DFT-PBEsol gives tetragonal InLiO (P4/mmm, tetragonal) a lattice constant a of 2.981 Å, a lattice constant c of 4.459 Å, a density of 5.772 g/cm³, a mean distance to the nearest neighbour of 2.149 Å, a shortest distance from Li to its first shell of neighbours of 2.108 Å and a longest distance from Li to its first shell of neighbours of 2.108 Å.

DFT-PBE predicts that trigonal AlGaInN₃ (P3m1, trigonal) (+1.5% (112̄0) biaxial strain) has a lattice constant a of 3.105 Å, a lattice constant c of 7.723 Å, a density of 6.603 g/cm³, a mean distance to the nearest neighbour of 2.148 Å, a shortest distance from In to its first shell of neighbours of 2.308 Å and a longest distance from In to its first shell of neighbours of 2.325 Å.

DFT-PBE predicts that orthorhombic MoO₁₂W₃ (Pmm2, orthorhombic) (-2.4% uniaxial strain parallel to [010]) has a lattice constant a of 5.410 Å, a lattice constant b of 10.44 Å, a lattice constant c of 4.049 Å, a density of 6.092 g/cm³, a mean distance to the nearest neighbour of 1.825 Å and a shortest distance from O to its first shell of neighbours of 1.714 Å.

DFT-PBE predicts that a sheet of SnGeS4 (+1% uniaxial strain in its plane, at right angles to a shortest lattice vector) has a lattice constant a of 3.560 Å, a lattice constant b of 6.260 Å, a mean distance to the nearest neighbour of 2.480 Å, a height between the outermost atoms of 2.902 Å, a shortest distance from S to its first shell of neighbours of 2.460 Å and a longest distance from S to its first shell of neighbours of 2.593 Å.

PBE+D3(BJ) gives In4AlGaSe3S3 (Cm) (-1% biaxial strain in the (001) plane) a lattice constant a of 11.17 Å, a lattice constant b of 3.864 Å, a lattice constant c of 14.07 Å, a density of 5.194 g/cm³, a mean distance to the nearest neighbour of 2.536 Å and a shortest distance from Se to its first shell of neighbours of 2.646 Å.

DFT-PBEsol gives rhombohedral C₃HfNTi₃ (R3m, rhombohedral) (-1.5% (0001) biaxial strain) a lattice constant a of 3.044 Å, a lattice constant c of 30.26 Å, a density of 7.636 g/cm³, a mean distance to the nearest neighbour of 2.144 Å, a shortest distance from Hf to its first shell of neighbours of 2.195 Å and a longest distance from Hf to its first shell of neighbours of 2.225 Å.

DFT-PBEsol predicts that monoclinic Cr₃Se₄ (C2/m, monoclinic) (FM state) has a lattice constant a of 12.94 Å, a lattice constant b of 3.591 Å, a lattice constant c of 6.302 Å, a density of 6.022 g/cm³, a mean distance to the nearest neighbour of 2.496 Å and a β of the conventional cell of 117.3 °. As measured, Cr3Se4 (C2/m) has b = 3.607 Å (diffraction, on the paper's own axes). As measured, Cr3Se4 (monoclinic, NiAs-related, C2/m) has a density of 5.818 g/cm³ (X-ray density, X-ray diffraction).

DFT-PBE predicts that In3PAs2 (P3m1) (+2% uniaxial strain along [0001]) has a lattice constant a of 4.303 Å, a lattice constant c of 10.80 Å, a density of 5.033 g/cm³, a mean distance to the nearest neighbour of 2.641 Å, a shortest distance from As to its first shell of neighbours of 2.665 Å and a longest distance from As to its first shell of neighbours of 2.708 Å.

DFT-PBE gives hexagonal dinickel germanide (Ni₂Ge) (P6₃/mmc, hexagonal) (pressurized to 10 GPa) a lattice constant a of 3.969 Å, a lattice constant c of 4.991 Å, a density of 9.267 g/cm³, a mean distance to the nearest neighbour of 2.360 Å, a shortest distance from Ge to its first shell of neighbours of 2.292 Å and a longest distance from Ge to its first shell of neighbours of 2.609 Å. When Ni2Ge (NiAs type, P63/mmc) at ambient pressure is measured, a = 3.95, c = 5.04 Å (composition may deviate from nominal).

DFT-PBE gives tetragonal Fe₈Ni₂Y₅ (I4̄, tetragonal) a lattice constant a of 11.51 Å and a lattice constant c of 7.274 Å.

DFT-PBE gives tetragonal Cd₂O₄SnZn (P4mm, tetragonal) a lattice constant a of 4.019 Å, a lattice constant c of 7.716 Å, a density of 6.301 g/cm³ and a mean distance to the nearest neighbour of 2.163 Å.

DFT-r2SCAN gives orthorhombic CGe₄Si₃Sn₂ (Imm2, orthorhombic) (+2% (001) biaxial strain) a lattice constant a of 3.957 Å, a lattice constant b of 4.017 Å, a lattice constant c of 27.54 Å, a density of 4.736 g/cm³, a mean distance to the nearest neighbour of 2.382 Å and a shortest distance from C to its first shell of neighbours of 2.155 Å.

DFT-r2SCAN predicts that orthorhombic zinc monoantimonide (+1% uniaxial strain parallel to [100]) has a lattice constant a of 6.279 Å, a lattice constant b of 7.718 Å, a lattice constant c of 8.113 Å, a density of 6.322 g/cm³, a mean distance to the nearest neighbour of 2.659 Å and a shortest distance from Zn to its first shell of neighbours of 2.656 Å. Experiment gives ZnSb (Pbca) a = 6.218, b = 7.741, c = 8.115 Å (diffraction, on the paper's own axes). Experiment gives unstrained ZnSb (orthorhombic, Pbca) a density of 6.33 g/cm³ (298 K).

DFT-PBEsol gives orthorhombic BaO₆Ru₂Sr (Amm2, orthorhombic) a lattice constant a of 7.461 Å, a lattice constant b of 3.247 Å, a lattice constant c of 10.32 Å, a density of 6.946 g/cm³ and a mean distance to the nearest neighbour of 2.109 Å.

DFT-PBEsol predicts that tetragonal NbO₆ScSr₂ (P4/mmm, tetragonal) has a lattice constant a of 4.025 Å, a lattice constant c of 8.097 Å, a density of 5.180 g/cm³ and a mean distance to the nearest neighbour of 2.124 Å.

DFT-PBEsol gives CsPbBr2I (P4/mmm) (+1.6% uniaxial strain along [110]) a lattice constant a of 5.896 Å, a lattice constant c of 6.280 Å, a density of 4.769 g/cm³, a mean distance to the nearest neighbour of 3.220 Å, a shortest distance from I to its first shell of neighbours of 3.140 Å and a longest distance from I to its first shell of neighbours of 3.140 Å.